Simulation summary

V5Al (Cmmm), pressurized to 5 GPa by r2SCAN → lattice constant a 4.280 Å, lattice constant b 12.26 Å, lattice constant c 3.022 Å, density 5.900 g/cm³, mean distance to the nearest neighbour 2.497 Å, shortest distance from Al to its first shell of neighbours 2.620 Å
ScIrRhGa (I-4m2) by r2SCAN → lattice constant a 4.386 Å, lattice constant c 6.196 Å, density 11.42 g/cm³, mean distance to the nearest neighbour 2.685 Å, mean distance from Ga to its 8 nearest neighbours 2.685 Å
InBN2 (P-4m2) by r2SCAN → lattice constant a 2.934 Å, lattice constant c 4.660 Å, density 6.361 g/cm³, mean distance to the nearest neighbour 1.784 Å, shortest distance from N to its first shell of neighbours 1.675 Å, longest distance from N to its first shell of neighbours 1.675 Å
HfSe3 (hafnium triselenide) (P21/m) by r2SCAN+D3(BJ) → lattice constant a 5.398 Å, lattice constant b 3.724 Å, lattice constant c 9.456 Å, density 7.320 g/cm³, mean distance to the nearest neighbour 2.531 Å, β of the conventional cell 97.57 ° [experiment: a = 5.379 Å (295 K, powder X-ray diffraction, on the paper's own axes)]